Computed values

DFT (PBEsol) predicts that trigonal AlGa$_{3}$In$_{2}$P$_{6}$ in P3m1 has an atomic volume of 21.9 Å3/atom.
WC gives a sheet of ZrS$_{2}$ (-0.75% uniaxial strain along a shortest lattice vector) a valence band maximum below the vacuum level of 6.26 eV.
rigid-ion Morse (force field) predicts that tetragonal Sn$_{2}$SrCaO$_{6}$ in P4/mmm has a G$_{Hill}$ of 92.54 GPa, an E$_{VRH}$ of 232.0 GPa, a single-crystal elastic constant C11 of 299.9 GPa, a single-crystal elastic constant C12 of 86.69 GPa, a single-crystal elastic constant C13 of 84.96 GPa and a single-crystal elastic constant C33 of 300.6 GPa.
DFT (PBEsol) predicts that rhombohedral RbSbF$_{6}$ in R-3 (+2.4% biaxial strain in the (10-10) plane, other dimensions held) has an E(ε) − E(0) of 0.158 meV/atom and a direction-averaged in-plane stress σ$_{ip}$ (positive for tension) of 0.655 GPa.
HSE06+D3(BJ) predicts that a sheet of Bi$_{2}$Sb$_{2}$SeTe$_{5}$ (+3% uniaxial strain along a shortest lattice vector) (remark: doubtful: the k-points may have missed a band edge, or a crossing of bands) has a valence band maximum below the vacuum level of 5.53 eV.
DFT (PBEsol) predicts that trigonal Mo$_{2}$WHfN$_{4}$ in P3m1 (at 10 GPa) has a calculated E$_{gap}$ of 0.00 eV.
DFT (PBE) predicts that cubic PbTiO3 in Pm-3m has a calculated minimum direct band gap of 1.609 eV.
PBE+D3(BJ) gives monoclinic Sb$_{4}$S$_{3}$Te$_{3}$ in C2/m (+0.75% biaxial strain in the (100) plane) a maximum first-shell bond length around antimony of 3.061 angstrom and an ε$_{⊥}$ (normal to the (100) plane) of -0.728 %.
GFN1-xTB (tight binding) gives rhombohedral Al$_{5}$P$_{3}$As$_{2}$ in R3m a single-crystal elastic constant C44 of 28.66 GPa, a ν$_{VRH}$ of 0.289, a Vickers hardness (empirical model) of 5.080 GPa, a longitudinal acoustic velocity (polycrystalline average) of 6.235 km/s, a S-wave velocity of the polycrystalline material of 3.395 km/s and a Debye temperature from elastic constants of 405.6 K.
Experiment gives unstrained InGaO3 (P63/mmc) a volume of 11.42 Å³/atom (diffraction). DFT (PBE) predicts that hexagonal InGaO3 in P63/mmc (-4.5% biaxial strain in the (11-20) plane) has an atomic volume of 11.6 Å3/atom.
DFT (PBE) predicts that tetragonal SnHgSeTe in P4/mmm has a ρ of 7.688 g/cm^3, an average nearest-neighbor distance of 3.000 angstrom, a lattice constant a of 4.242 angstrom, a c-axis lattice parameter of 6.312 angstrom and an average distance from the Hg site to its 6 nearest neighbors of 3.052 angstrom.
r2SCAN meta-GGA predicts that rhombohedral SnSiO$_{4}$ in R-3m (at 2 GPa) has a lattice constant a of 5.710 angstrom, a c-axis lattice parameter of 27.93 angstrom, a ρ of 2.663 g/cm^3, an average nearest-neighbor distance of 1.673 angstrom, a distance from oxygen to the closest atom in its first coordination shell of 1.598 angstrom and a maximum first-shell bond length around oxygen of 1.898 angstrom.